Calculated properties

Sr2Pd5Sb3 (Ibam, orthorhombic), (0 2 1) face by r2SCAN => surface energy σ 0.8 J/m²
Mg5Ga2 (Ibam, orthorhombic) by r2SCAN with the coupling to phonons => Sommerfeld coefficient γ (r2SCAN, SOC-corrected where applicable) 7.65 mJ/(mol K²)
Cu2CdSnSeS3 (Cm, monoclinic), temperature: 300, mass of: Sn, mass: 72.6 by Boltzmann equation in r2SCAN, with Sn's mass set to 72.6 => κ_l,avg (300 K, BTE, r2SCAN, mass of one element modified) 4.48 W/(m·K), maximum directional κ_L at 300 K from the r2SCAN phonon Boltzmann transport equation with one element's mass modified 5.21 W/(m·K), smallest principal component of the lattice thermal conductivity tensor at 300 K from the Boltzmann transport equation with r²SCAN and a modified mass for one element 3.88 W/(m·K), ratio of κ_ph along the most conductive direction to that along the least conductive at 300 K with one element assigned a different mass (Boltzmann transport, r²SCAN meta-GGA) 1.34, isotopically pure average lattice thermal conductivity at 300 K (r2SCAN, BTE, one element's mass changed) 4.53 W/(m·K), average phonon linewidth-to-frequency ratio at 300 K from the r2SCAN Boltzmann transport equation with the mass of one element modified 2.75 %
ScVB4 (P6/mmm), (11-24) surface by r2SCAN => workfunction 4.0 eV
cryolite-type Na3ScF6 by r2SCAN => formation energy per atom -3.5 eV per atom
GeVO2 (R-3m, rhombohedral) by r2SCAN => formation energy per atom -1.8 eV per atom
Nb4W3Mo2 (P-3m1, trigonal) by r2SCAN => density ρ 12.36 g/cc, energy relative to the most stable decomposition products 1 meV atom⁻¹, cohesive energy 6.85 eV per atom, D(E_F) 0.50 per eV per atom
scheelite-type CaSeO4 by G₀W₀@r2SCAN, before the exciton => calculated fundamental gap from G0W0 without electron–hole interaction 7.31 eV
ZrTi2O (Cmmm, orthorhombic), (1 0 0) face by r2SCAN => surface energy σ 1.9 J/m²
ScMgGa2 (P4/mmm, tetragonal) by r2SCAN => formation energy per atom -0.5 eV per atom
Ca2HfO4 (Pbca, orthorhombic) by HSE06 => calculated band gap 6.1 eV
AgHg2AlTe4 (I-4, tetragonal), (1 0 1) face by r2SCAN+rVV10 => surface energy σ 0.4 J/m²
CuAu-I ordered InGaAs2 by r2SCAN => formation energy per atom -0.4 eV per atom
MgAs4 (P4_12_12, tetragonal) by HSE06 => calculated band gap 1.4 eV
Ba2HfTiO6 (Fm-3m, cubic) by HSE06 (remark: without LO-TO splitting) => top zone-centre optical mode 801 cm^-1
In3GaN4 (Cm, monoclinic) by Boltzmann equation in r2SCAN => fraction of the phonon thermal conductivity carried by interband tunneling at 300 K (r2SCAN BTE) 0.00 %, max/min LTC anisotropy at 300 K (DFT-r2SCAN + BTE) 1.20, worst-direction phonon thermal conductivity k_ph at 300 K (Boltzmann transport, r2SCAN) 52.48 W/(m·K), mean relative spectral width of the phonon modes at 300 K from Boltzmann transport theory at the r²SCAN level 0.30 %, direction-averaged lattice contribution to the thermal conductivity at 300 K from Boltzmann transport theory at the r2SCAN level 57.31 W/(m·K)
Sr3Al2O6 (I4/mmm, tetragonal) by r2SCAN => net spin moment 0.0 μ_B/atom
Ni3(PO4)2 (Cmce, orthorhombic) by r2SCAN+U => volume 10 Å³/atom; vs observed: Ni3(PO4)2 (P21/c): volume 10.65 Å³/atom (diffraction)
AgAl3P2Te2 (P-4m2, tetragonal) by G0W0 with spin-orbit coupling => calculated band gap 1.6 eV
Ag3PS4 (Pmn21) by a learned potential, harmonic, on a structure that the potential relaxed and DFT didn't => minimum optical mode frequency at Γ from a machine-learning force field (MLFF, imaginary modes negative) 26 cm^-1, maximum phonon frequency at Γ from a machine-learned interatomic potential (no NAC) 566 cm^-1, phonon ω_min over cell-doubling q (ML potential, < 0 if imaginary) -4 cm^-1, MLIP maximum phonon frequency 578 cm^-1
Ca2GeO4 (P-3m1), (11-20) surface by r2SCAN => ionization energy 4.2 eV
Ti3O (P-31c, trigonal) by r2SCAN => Fermi velocity (RMS average) 1.43 10⁵ m/s, Drude plasma frequency for E ∥ a 1.18 eV, plasma frequency along the b axis 1.18 eV, plasma frequency along the c axis 2.01 eV
AgZn3InS5 (P1, triclinic) by AMSET without the carriers' screening of phonons (r2SCAN's bands fitted to HSE06's, with spin-orbit coupling) => ratio of POP to total scattering rate for holes in the pristine crystal at T = 900 K 94 %, AMSET peak σS² along the most favorable axis divided by σS² along the least favorable axis at equal p-type doping and 900 K 2.3, p-type PF_max (AMSET, best axis, 900 K) 6.3 μW/(cm K²), p-type conductivity at p = 10¹⁹ cm⁻³ and 900 K (AMSET) 3 S/cm, μ_h (p = 10¹⁹ cm⁻³, 900 K, AMSET) 2 cm²/(V s)
BaSc2Si3O10 (P2_1/m, monoclinic) by r2SCAN => compression modulus 118 GPa
NaGeSbO5 (C2/c) by r2SCAN+rVV10 => calculated band gap 3.0 eV
PdTeBr2 (P-1, triclinic) by HSE06 => calculated band gap 1.2 eV
Sb5Se (Imm2, orthorhombic) by r2SCAN+rVV10 => density ρ 6.56 g/cc, energy relative to the most stable decomposition products 96 meV atom⁻¹, cohesive energy 2.76 eV per atom, D(E_F) 0.50 per eV per atom
Sc3Pt2In3 (P-62m) by r2SCAN => formation energy per atom -1.0 eV per atom
Sc4C3 (I-43d, cubic), temperature: 300, bands: hse06, carriers: electrons, doping: 19 by phonons at Γ and the response to a field (r2SCAN+rVV10) => static relative permittivity supplied to AMSET 51.1, effective POP energy 54 meV
Sc3CO2 (Immm) by r2SCAN => formation energy per atom -2.6 eV per atom
LuNi4As2 (P4_2/mnm, tetragonal), (2 1 1) face, ISPIN = 1 by r2SCAN => surface energy σ 1.5 J/m²
CaPtIn2 (Cmcm, orthorhombic) by r2SCAN => volume 23 Å³/atom